DFT-HSE06 run on monazite-type PbSeO4 finished: lattice constant a = 7.022 Å, lattice constant b = 7.478 Å, lattice constant c = 8.803 Å, density = 6.285 g/cm³, mean distance to the nearest neighbour = 1.792 Å, β of the conventional cell = 126.8 ° [experiment: b = 7.407 Å (single crystal, single-crystal X-ray diffraction, on the paper's own axes), density = 6.37 g/cm³ (293 K)]
r2SCAN+D3(BJ) run on orthorhombic ordered RuCl2.5I0.5 in Amm2, orthorhombic finished: lattice constant a = 5.671 Å, lattice constant b = 10.69 Å, lattice constant c = 6.471 Å
r2SCAN+D3(BJ) run on monoclinic Mo2TiS6 in Cm, monoclinic finished: lattice constant a = 12.21 Å, lattice constant b = 3.214 Å, lattice constant c = 9.577 Å, density = 4.408 g/cm³, mean distance to the nearest neighbour = 2.394 Å, β of the conventional cell = 120.0 °
DFT-r2SCAN run on tetragonal IrBa2O4 in I4/mmm, tetragonal, Fe_Ir defect, 1 of 5 replaced finished: lattice constant a = 4.017 Å, lattice constant c = 13.35 Å, mean distance from the doped site to its 6 nearest neighbours = 2.042 Å, change in volume per atom = 0.296 %
DFT-PBEsol run on bixbyite Gd2O3, Lu_Gd defect (site 1 of 2), 1 of 16 replaced finished: lattice constant a = 10.70 Å, mean distance from the doped site to its 6 nearest neighbours = 2.243 Å, change in volume per atom = -0.695 %
DFT-r2SCAN run on monoclinic ScZnMg11 in C2/m, monoclinic finished: lattice constant a = 5.710 Å, lattice constant b = 14.25 Å, lattice constant c = 7.558 Å
DFT-r2SCAN run on rhombohedral InAgSe2 in R-3m, rhombohedral, Pt_In defect, 1 of 7 replaced finished: lattice constant a = 3.935 Å, lattice constant c = 19.84 Å, mean distance from the doped site to its 6 nearest neighbours = 2.552 Å, change in volume per atom = -1.724 %
DFT-r2SCAN run on α-Ta2C in P-3m1, In substituting for Ta, 1 in 18 finished: lattice constant a = 3.118 Å, lattice constant c = 4.964 Å, mean distance from the doped site to its 3 nearest neighbours = 2.430 Å, change in volume per atom = 0.962 %
DFT-r2SCAN run on monoclinic Al6NiCo5 in P2/m, monoclinic finished: lattice constant a = 6.345 Å, lattice constant b = 2.826 Å, lattice constant c = 8.015 Å, density = 6.287 g/cm³, mean distance to the nearest neighbour = 2.443 Å, β of the conventional cell = 108.7 °
DFT-r2SCAN run on tetragonal Sn3Al2Zn3N8 in P-4, tetragonal, Ge_Al defect (site 2 of 2), 1 of 4 replaced finished: lattice constant a = 4.679 Å, lattice constant c = 9.343 Å, mean distance from the doped site to its 4 nearest neighbours = 1.889 Å, change in volume per atom = 0.895 %
DFT-r2SCAN run on rhombohedral Sr4N2HBr in R-3m, rhombohedral, O_N defect, 1 of 8 replaced finished: lattice constant a = 3.860 Å, lattice constant c = 40.85 Å, mean distance from the doped site to its 6 nearest neighbours = 2.635 Å, change in volume per atom = -0.815 %
DFT-r2SCAN run on orthorhombic AgAu5 in Cmmm, orthorhombic, Pd_Ag defect, 1 of 6 replaced finished: lattice constant a = 4.150 Å, lattice constant b = 12.48 Å, lattice constant c = 4.034 Å, mean distance from the doped site to its 12 nearest neighbours = 2.890 Å, change in volume per atom = -0.339 %
DFT-HSE06 run on monoclinic ordered CdS0.6Te0.4 in Cm, monoclinic finished: lattice constant a = 14.41 Å, lattice constant b = 4.359 Å, lattice constant c = 10.67 Å
DFT-r2SCAN run on ZnSnSSe, freestanding sheet finished: lattice constant a = 3.877 Å, height between the outermost atoms = 4.898 Å
DFT-r2SCAN run on Hf5Pt3 in P63/mcm finished: lattice constant a = 8.169 Å, lattice constant c = 5.337 Å
DFT-r2SCAN run on Co4PtNi3 in R3m, Mn substituting for Co (site 2 of 4), 25% Mn finished: lattice constant a = 2.591 Å, lattice constant c = 48.87 Å, mean distance from the doped site to its 12 nearest neighbours = 2.562 Å, change in volume per atom = 3.280 %